Simulation summary

| crystal | space group | case | expt. | theory | V/N [Å³/atom] |
|---|---|---|---|---|---|
| Pb4FeRuTa2O12 | I4/mmm, no. 139 | -1% uniaxial strain parallel to [100] | - | GGA-PBEsol | 13 |
| ordered SrHf0.5Zr0.5O3 | I4/m, no. 87 | - | - | SevenNet-l3i5 (machine-learned potential) | 14 |
| L12 MnNi3 | Pm-3m, no. 221 | - | volume 11.60 Å³/atom (diffraction) | CHGNet 0.3.0 (machine-learned potential) | 11 |
| wurtzite GaN | P63mc | +1.2% uniaxial strain along [1-100] | unstrained GaN (P63mc): volume 11.52 Å³/atom (diffraction) | optB88-vdW | 12 |
| Rb2NaGdF6 | I4/m, no. 87 | - | - | PBE+U | 19 |
| Si2CGe | R3m, no. 160 | - | - | PET-OMAD-S (machine-learned potential) | 15 |
| FeCoB | Ima2, no. 46 | - | - | GGA-PBEsol | 9 |
| ordered Ga0.5Al0.5P0.5Sb0.5 | P3m1, no. 156 | - | - | rVV10 | 26 |
| GaAl2P3 | P3m1, no. 156 | -2.4% equibiaxial strain in (0001) | - | PET-OMat-S+D3(BJ) (machine-learned potential) | 20 |
| Ti4CN3 | Cmmm, no. 65 | -2% equibiaxial strain in (001) | - | CHGNet 0.3.0 (machine-learned potential) | 10 |
| ordered PbHf0.5Zr0.5O3 | P4/mmm, no. 123 | - | - | DFT-LDA | 14 |
| Ce2ZrO6 | P-3m1 | - | - | MACE-MPA-0+D3(BJ) (machine-learned potential) | 13 |
| Cr6FeNi | Pm-3, no. 200 | - | - | GGA-PBE | 11 |
| zinc-blende gallium phosphide | F-43m, no. 216 | +2% uniaxial strain parallel to [110] | unstrained GaP (F-43m): volume 20.24 Å³/atom (diffraction) | PBE+D3 | 21 |
| AgCu2Sn | Pmm2 | -2.25% uniaxial strain along [001] | - | PET-OMat-S (machine-learned potential) | 16 |
| rock-salt silver iodide | - | - | AgI (P6mm): volume 34.45 Å³/atom (diffraction) | GGA-PBE | 29 |
| Hf3SnO8 | P-4m2, no. 115 | - | - | CHGNet 0.3.0 (machine-learned potential) | 11 |
| lutetium niobate | I4_1/amd, no. 141 | - | - | PET-OMAD-S (machine-learned potential) | 14 |
| InAl2AsSb2 | P3m1, no. 156 | - | - | DFT-LDA | 28 |
| ordered Mg0.5Zn0.5O | P3m1, no. 156 | P3m1-ordered, unlike-pair fraction 50% | - | MACE-MPA-0 (machine-learned potential) | 12 |
| zinc-blende Sn0.5Ge0.5 | - | - | - | PBEsol+SOC | 29 |
| D019 Mg3Al | - | - | - | PET-OMAD-S (machine-learned potential) | 20 |
| ZrCd2 | I4/mmm | -1.5% biaxial strain in the (001) plane | - | GGA-PBEsol | 20 |
| rock-salt scandium nitride | Fm-3m, no. 225 | -1% equibiaxial strain in (001) | unstrained ScN (Fm-3m): volume 10.94 Å³/atom (diffraction) | GGA-PBE | 11 |